With DFT (r2SCAN), we obtain for LaIr2Zn4 (P42/mnm) an atomic volume of 17 A^3/atom.

As measured, Bi2Au5F21 (P41212) has a volume of 15.46 Å³/atom (diffraction). With DFT (r2SCAN), we obtain for Bi$_2$Au$_5$F$_{21}$ (P$\bar{1}$) an atomic volume of 16 A^3/atom.

With DFT (r2SCAN), we obtain for Sr$_5$Au$_2$ (C2/c) an atomic volume of 39 A^3/atom.

With r2SCAN+rVV10, we obtain for Ti$_{13}$Te$_{24}$ (P$\bar{1}$) an atomic volume of 27 A^3/atom.

Calculations on V$_2$Pt$_3$Zn (P4/mmm) with DFT (r2SCAN) yield an atomic volume of 14 A^3/atom.

With DFT (r2SCAN), we obtain for Ca8Ir2Cu (Cm) an atomic volume of 30 A^3/atom.

With r2SCAN+rVV10, we obtain for Y5SbTe5 (C2/m) an atomic volume of 31 A^3/atom.

With DFT (r2SCAN), we obtain for YNi$_9$Si$_3$ (C2/m) an atomic volume of 12 A^3/atom.